{"formula": "Hf4SnS3Se7", "sg": "P3m1", "case": "-1.6% uniaxial strain along [1-100]", "xc": "BEEF-vdW", "remark": "doubtful: the gap is so narrow that the bands may be crossed or inverted", "calculated Eg^dir [eV]": 0.952}
{"formula": "ordered AgIn0.5Ga0.5Se2", "sg": "I-4", "xc": "optB88-vdW", "calculated Eg^dir [eV]": 1.399, "measured": "AgIn0.5Ga0.5Se2 (alloy, I-42d): band gap = 1.4 eV (optical transmission edge)"}
{"formula": "ordered Ga0.875Al0.125Se0.625S0.375", "sg": "P3m1", "case": "shear strain of +2.25% between the [1-100] and [11-20] directions", "xc": "MS2", "calculated Eg^dir [eV]": 1.804}
{"formula": "borazine (BNH2)", "case": "P = 1 GPa", "xc": "r2SCAN+D4", "calculated Eg^dir [eV]": 5.725}
{"formula": "Sr3Ga2As4", "sg": "C2/c", "case": "-0.8% biaxial strain in the (100) plane", "xc": "hybrid DFT (HSE06)", "calculated Eg^dir [eV]": 1.486, "energy relative to the unstrained structure [meV/atom]": 1.267, "mean in-plane normal stress in the tension-positive convention [GPa]": -0.823}
{"formula": "HgCl2", "sg": "Pnma", "xc": "evGW0@r2SCAN", "calculated Eg^dir [eV]": 5.782, "measured": "optical gap = 4.45 eV (300 K, optical absorption edge)"}
{"formula": "C24H12", "sg": "P21/c", "case": "P = 3 GPa", "xc": "HSE06+D3(BJ)", "calculated Eg^dir [eV]": 2.976, "measured": "C24H12 (P21/c): optical gap = 2.8 eV (film, 100 nm, electron energy-loss spectroscopy)"}
{"formula": "ordered Ga0.5Al0.5P0.5As0.5", "sg": "Pmm2", "case": "under biaxial strain of -3% in the (001) plane, other dimensions fixed", "xc": "WC", "calculated Eg^dir [eV]": 1.367}
{"formula": "SrHOI", "sg": "P63mc", "xc": "DFT (r2SCAN)", "calculated Eg^dir [eV]": 4.149}
{"formula": "HfSiO4", "sg": "F-43m", "xc": "SCAN+rVV10", "calculated Eg^dir [eV]": 5.210}
{"formula": "Zn4SnMgO6", "sg": "P3", "xc": "WC", "calculated Eg^dir [eV]": 1.902}
{"formula": "YbTlO2", "sg": "R-3m", "xc": "DFT (PBEsol)", "remark": "4f levels left out", "calculated Eg^dir [eV]": 1.474}
{"formula": "Mg2Hg3Te5", "sg": "I-4m2", "case": "+1.6% biaxial strain in the (001) plane, other dimensions held", "xc": "hybrid DFT (HSE06)", "calculated Eg^dir [eV]": 0.960, "energy relative to the unstrained structure [meV/atom]": 4.537, "mean in-plane normal stress in the tension-positive convention [GPa]": 1.271}
{"formula": "wurtzite-stannite Cu2MgSiS4", "case": "(001) in-plane biaxial strain of -1%", "xc": "hybrid DFT (HSE06)", "calculated Eg^dir [eV]": 3.147, "measured": "unstrained Cu2MgSiS4 (orthorhombic, Pmn21): band gap = 3.2 eV"}
{"formula": "monoclinic AgCNS", "case": "shear strain of +2.25% between the [100] and [010] directions", "xc": "GW (G0W0 from r2SCAN)", "calculated Eg^dir [eV]": 4.084}
{"formula": "Sr2GeO2S2", "sg": "C2/m", "xc": "HSE12", "calculated Eg^dir [eV]": 3.805}